DFT results

r2SCAN+rVV10 gives K2NiF4-type Cs2CdCl4 a formation energy from the elements of -2.01 eV atom⁻¹. As measured, it has a formation enthalpy of -1326 kJ/mol (powder, 298.1 K, solution calorimetry).

r²SCAN predicts that LuRu3Si2 [P6/mmm, #191] (remark: the magnetic order is undecided) has a total magnetic moment per atom of 0.16 μ_B/atom.